SCAN predicts that AgBS2 [I-42d, tetragonal] has a calculated VBM–CBM gap of 2.3 eV.

PBEsol0 predicts that LiO [P-62m, hexagonal] (+3% [1-100] uniaxial strain) has a calculated VBM–CBM gap of 4.8 eV. Experiment gives unstrained LiO (P63/mmc) an optical gap of 3.0 eV (powder, 295 K, UV/Vis diffuse reflectance).

r2SCAN meta-GGA gives CaB2SiO6 [R-3] an a of 4.624 angstrom, a cell length c of 15.32 angstrom, a ρ of 3.263 g cm⁻³ and a mean nearest-neighbour distance of 1.518 angstrom.

r2SCAN meta-GGA gives K2NiF4-type Ca2SiO4 [I4/mmm] (+1.6% uniaxial strain along [110]) a minimum optical phonon frequency ω_min at the Γ point (imaginary modes negative) of 189.1 cm-1, an ε∞ (isotropic average) of 3.497 and a zero-frequency electronic refractive index (directional average) of 1.870. As measured, unstrained Ca2SiO4 (β (larnite), P21/c) has a refractive index of 1.715 (at 589 nm).

r2SCAN meta-GGA gives TiY3N4 [Pm, monoclinic] an average volume per atom of 16 A^3/atom.

HSE06 hybrid DFT gives Ca2HfZrO6 [C2/m] an average volume per atom of 13 A^3/atom.

DD-r2SCANH gives ferroelectric LiNbO3 [R3c, rhombohedral] (-1.2% [0001] uniaxial strain) a calculated VBM–CBM gap of 5.7 eV. In the lab, unstrained LiNbO3 (R3c) shows an optical gap of 3.8 eV (single crystal, onset of fundamental absorption, approximate).

r2SCAN meta-GGA predicts that Mn3ZnC [Pm-3m, cubic] has an average volume per atom of 12 A^3/atom.

HSE06 hybrid DFT gives TaIrGe [P-6m2, hexagonal] a mean density of states in a window of roughly ±0.2 eV centred on EF of 0.162 states/eV per atom.

PET-OMat-S (machine-learned potential) predicts that Ag2ZnSiTe4 [I-4, tetragonal] (in the unit cell of Ag2ZnTiTe4) has a minimum optical phonon frequency ω_min at the Γ point (imaginary modes negative) of 30.98 cm-1.

r2SCAN meta-GGA predicts that La2Mn2O3S2 [I4/mmm, tetragonal] has a maximum local spin moment of 4.098 μB.

r2SCAN meta-GGA gives Cd4Mg2STe5 [P3m1] a minimum optical phonon frequency ω_min at the Γ point (imaginary modes negative) of 19.49 cm-1, an ε∞ (isotropic average) of 6.349 and a zero-frequency electronic refractive index (directional average) of 2.520.